At the MACE-MPA-0+D3(BJ) (machine-learned potential) level, Sr<sub>3</sub>O<sub>2</sub>Se (No. 164) shows a modulus of rigidity (Hill average) of 33.61 GPa, a VRH-averaged elastic modulus E of 85.59 GPa, an elastic modulus C<sub>11</sub> of 101.5 GPa, an elastic modulus C<sub>12</sub> of 40.79 GPa, an elastic modulus C<sub>13</sub> of 46.02 GPa and an elastic modulus C<sub>33</sub> of 97.86 GPa.
At the MACE-MPA-0 (machine-learned potential) level, TaNb3C2N2 (R-3m) shows a modulus of rigidity (Hill average) of 113.9 GPa, a VRH-averaged elastic modulus E of 307.4 GPa, an elastic modulus C<sub>11</sub> of 498.1 GPa, an elastic modulus C<sub>12</sub> of 253.0 GPa, an elastic modulus C<sub>13</sub> of 281.1 GPa and an elastic modulus C<sub>33</sub> of 433.9 GPa.
At the MACE-MPA-0 (machine-learned potential) level, BaS<sub>2</sub> (No. 15) shows a modulus of rigidity (Hill average) of 11.72 GPa, a VRH-averaged elastic modulus E of 31.50 GPa, a polycrystalline Poisson's ratio ν (Hill average) of 0.344, a polycrystalline P-wave velocity of 3.680 km s⁻¹, a speed of sound (shear waves, polycrystal) of 1.795 km s⁻¹ and a Debye temperature from elastic constants of 191.8 K.
As measured, PbSe (Fm-3m) has a shear modulus of 25.3 GPa (300 K, ultrasonic pulse-echo), a Young's modulus of 64.8 GPa, a C11 of 123.7 GPa (rock salt, 298 K), a C12 of 19.3 GPa (rock salt, 298 K) and a C44 of 16 GPa (cubic). At the AM05 level, B1 PbSe shows a modulus of rigidity (Hill average) of 29.54 GPa, a VRH-averaged elastic modulus E of 74.19 GPa, an elastic modulus C<sub>11</sub> of 129.6 GPa, an elastic modulus C<sub>12</sub> of 11.18 GPa and an elastic modulus C<sub>44</sub> of 17.81 GPa.
According to PET-OMat-S+D3(BJ) (machine-learned potential), TaNbSb<sub>2</sub> (No. 1) (P1 order) has a modulus of rigidity (Hill average) of 65.32 GPa, a VRH-averaged elastic modulus E of 170.0 GPa, a highest zone-center phonon frequency of the computed cell of 260.5 cm^-1, a ΔE relative to the Pc configuration of -0.261 meV per atom, a polycrystalline Poisson's ratio ν (Hill average) of 0.301 and a polycrystalline P-wave velocity of 4.713 km s⁻¹.
According to PET-OMAD-S (machine-learned potential), In<sub>2</sub>AlAs<sub>3</sub> (No. 156) has a modulus of rigidity (Hill average) of 27.28 GPa, a VRH-averaged elastic modulus E of 70.57 GPa, an elastic modulus C<sub>11</sub> of 99.19 GPa, an elastic modulus C<sub>12</sub> of 38.80 GPa, an elastic modulus C<sub>13</sub> of 32.12 GPa and an elastic modulus C<sub>33</sub> of 108.1 GPa.
At the PET-OMat-S (machine-learned potential) level, PdIrGeSi (No. 31) shows a modulus of rigidity (Hill average) of 72.71 GPa and a VRH-averaged elastic modulus E of 190.6 GPa.
At the DFT-PBEsol level, Sr<sub>2</sub>AlMnO<sub>5</sub>F (No. 47) (remark: not the ground state) shows a modulus of rigidity (Hill average) of 113.8 GPa, a VRH-averaged elastic modulus E of 278.9 GPa, a largest atomic spin magnetic moment of 2.317 μB, a polycrystalline Poisson's ratio ν (Hill average) of 0.226, a polycrystalline P-wave velocity of 7.678 km s⁻¹ and a speed of sound (shear waves, polycrystal) of 4.568 km s⁻¹.
According to PET-OMat-S (machine-learned potential), Co<sub>2</sub>FeAl (No. 63) has a modulus of rigidity (Hill average) of 99.13 GPa, a VRH-averaged elastic modulus E of 251.8 GPa, a highest zone-center phonon frequency of the computed cell of 377.3 cm^-1 and an energy per atom referenced to the Cmmm-ordered phase with 50% unlike pairs of -12.30 meV per atom.
At the SevenNet-l3i5 (machine-learned potential) level, Ba<sub>2</sub>TiRuO<sub>6</sub> (No. 123) shows a modulus of rigidity (Hill average) of 82.24 GPa, a VRH-averaged elastic modulus E of 209.9 GPa, a structural energy difference relative to the Fm-3m form of 19.71 meV per atom, a polycrystalline Poisson's ratio ν (Hill average) of 0.276, a polycrystalline P-wave velocity of 6.388 km s⁻¹ and a speed of sound (shear waves, polycrystal) of 3.553 km s⁻¹.
At the PET-MAD-S 1.6 (machine-learned potential) level, Ti<sub>4</sub>C<sub>3</sub>N (No. 221) (on the lattice of Hf4C3N) shows a modulus of rigidity (Hill average) of 113.5 GPa, a VRH-averaged elastic modulus E of 258.7 GPa, an elastic modulus C<sub>11</sub> of 205.5 GPa, an elastic modulus C<sub>12</sub> of 76.87 GPa, an elastic modulus C<sub>44</sub> of 165.9 GPa and a polycrystalline Poisson's ratio ν (Hill average) of 0.140.
Experimentally, InP (F-43m) has a shear modulus of 36.5 GPa (zincblende, isotropic polycrystal average), a Young's modulus of 92 GPa (zincblende, single crystal, 300 K, any direction within (111) plane, derived from measured elastic constants, ultrasound velocity), a C11 of 101.1 GPa, a C12 of 56.1 GPa (298 K) and a C44 of 46 GPa (cubic ZnS structure). At the DFT-PBE level, zinc-blende InP shows a modulus of rigidity (Hill average) of 31.31 GPa, a VRH-averaged elastic modulus E of 79.89 GPa, an elastic modulus C<sub>11</sub> of 86.74 GPa, an elastic modulus C<sub>12</sub> of 45.65 GPa and an elastic modulus C<sub>44</sub> of 41.54 GPa.